Mn2FeSi [F-43m]
functional: DFT-PBEsol
remark: doubtful
a-axis length: 5.553 Å
ρ: 7.519 g cm⁻³
average nearest-neighbor distance: 2.404 Å
lab value: a = 5.672 Å (polycrystal, 295 K, X-ray diffraction)